Computed values

Compound	Space group	System	Functional	Result	measured
GaN₂P	Cc, no. 9	-	perturbation theory (r2SCAN)	clamped-ion permittivity ε∞ used for AMSET transport calculations 5.0	-
AcSbTe₂	Amm2, no. 38	-	rev-vdW-DF2	cell volume per atom 34 Å^3/atom	-
HgNSc₃	Pm3̄m, no. 221	-	r2SCAN+rVV10	net magnetization 0.0 Bohr magnetons per atom	-
As2Se3	R-3m	-	r2SCAN+rVV10	net magnetization 0.0 Bohr magnetons per atom	-
CuRbTe₃Ti	C222₁, no. 20	-	r2SCAN, of the electrons alone, at long wavelengths	refractive index (RI) 2.584; n_max − n_min 0.537	-
GaI₅Sn₂	I4/mcm, no. 140	-	r2SCAN+rVV10	cell volume per atom 36 Å^3/atom	-
Ba₂ClGe₂K	Cmmm, no. 65	-	DFT-PBEsol	volumetric mass density 4.12 g/cm3; total DOS at the Fermi energy 0.22 per eV per atom	-
ErCuSb2	P4/nmm	-	DFT-r2SCAN	cell volume per atom 22 Å^3/atom	-
IPZr	R3̄m, no. 166	-	rev-vdW-DF2	volumetric mass density 4.99 g/cm3; energy above the convex hull of competing phases 242 meV/atom	-
CsPd₅ScTe₂	P4/mmm, no. 123	-	r2SCAN+rVV10	net magnetization 0.0 Bohr magnetons per atom	-
Bi₂LuO₈Re	P1, no. 1	-	DFT-r2SCAN	cell volume per atom 17 Å^3/atom	-
In₅La₃Rh	P6̄2m, no. 189	-	phonons alone in PBEsol, at 300 K	electronic mean free path ℓ at T = 300 K 4.1 nm	-
AuRb	Cmcm, no. 63	-	DFT-HSE06	calculated energy band gap 0.3 eV	-
Cu₂Pd₃Sr	P6/mmm, no. 191	-	DFT-r2SCAN	volumetric mass density 8.48 g/cm3; energy above the convex hull of competing phases 2 meV/atom; cohesion energy 4.04 eV/atom; total DOS at the Fermi energy 0.36 per eV per atom	-
KNbO₄Sr	P4/nmm, no. 129	-	DFT-r2SCAN	volumetric mass density 4.50 g/cm3; energy above the convex hull of competing phases 2 meV/atom; cohesion energy 5.82 eV/atom	-
AuLi₂P	C2/c, no. 15	-	r2SCAN+rVV10	volumetric mass density 5.66 g/cm3; energy above the convex hull of competing phases -32 meV/atom; cohesion energy 3.27 eV/atom	-
Ti6AuSb	Pm-3	-	isotropic Eliashberg theory in PBEsol	isotropic Eliashberg Tc 0.3 K	-
AgGaGeSe₄	I4̄, no. 82	-	DFT-r2SCAN	cell volume per atom 26 Å^3/atom	-
Be₂F₆KLi	I4, no. 79	gap: HSE06, wavelength: 589, thickness: 500	r2SCAN+rVV10 with independent particles and HSE06's gap, at 589 nm	index of refraction at λ = 589 nm (if hν is below the direct bandgap) 1.31; birefringence at 589 nm (if below the direct band gap) 0.003	-
BaHI	P4/nmm, no. 129	-	r2SCAN+rVV10	cell volume per atom 28 Å^3/atom	volume = 30.56 Å³/atom (diffraction)
MoO3·H2O	C2	-	r2SCAN+rVV10	energy gain from the polar distortion 4.4 meV/atom; ferroelectric switching barrier 4.4 meV/atom	-
CaGa₂Pt₂	I4/mmm, no. 139	-	DFT-PBE	cell volume per atom 20 Å^3/atom	-
CuPSe	Cmc21	-	DFT-r2SCAN	clamped-ion dielectric permittivity ε(∞) 13.29; frequency of the lowest-lying optic mode at the zone centre 62 1/cm; frequency of the highest optical mode at the Γ point (LO–TO splitting included) 456 1/cm; 1/ε∞ − 1/ε_0 0.0054	-
Sc2O2(OH)F	Pm	-	DFT-r2SCAN	cell volume per atom 11 Å^3/atom	-
BClSe	Amm2, no. 38	-	r2SCAN+rVV10	cell volume per atom 24 Å^3/atom	-
Bi₂Br₂O₄Te	I4/mmm, no. 139	-	r2SCAN+rVV10	heat of formation -1.1 eV/atom	-
Cl₄K₂Pd	P4/mmm, no. 123	-	DFT-HSE06	heat of formation -1.5 eV/atom	formation enthalpy = -1082 kJ/mol, or -1.602 eV/atom (298 K)
Ac₂MgO₆Ti	P2₁/m, no. 11	-	DFT-r2SCAN	calculated energy band gap 3.2 eV	-
Al₃Hf₅Ni₅Sb₂	C2, no. 5	-	DFT-r2SCAN	rms Fermi velocity 0.97 10⁵ m/s	-
BaMg₃N₄Ti	I4₁/a, no. 88	-	DFT-HSE06	calculated Eg^dir 3.73 eV	-
211 MAX phase AlCTa₂	-	-	DFT-PBEsol	electrical resistivity due to phonon scattering at 300 K along the least resistive direction 9.56 μΩ·cm; ratio of the largest to the smallest principal resistivity 5.08; resistivity of a square wire of width 8 nm at 300 K 18.1 μΩ·cm	-
I₂LaLiO	P4/nmm, no. 129	temperature: 300	Boltzmann equation in r2SCAN+D4	mean κ_lat at T = 300 K obtained by solving the phonon Boltzmann equation with r2SCAN force constants 2.36 W/m·K	-